First-principles data

ordered Mg0.5Zn0.5O(10-10) (R-3m, #166), slab thickness = 4.4 Å / PBE+D3(BJ) / calculated smallest direct gap 0.871 eV; vs experiment: Mg0.5Zn0.5O (alloy, P63mc): band gap = 4.5 eV (film)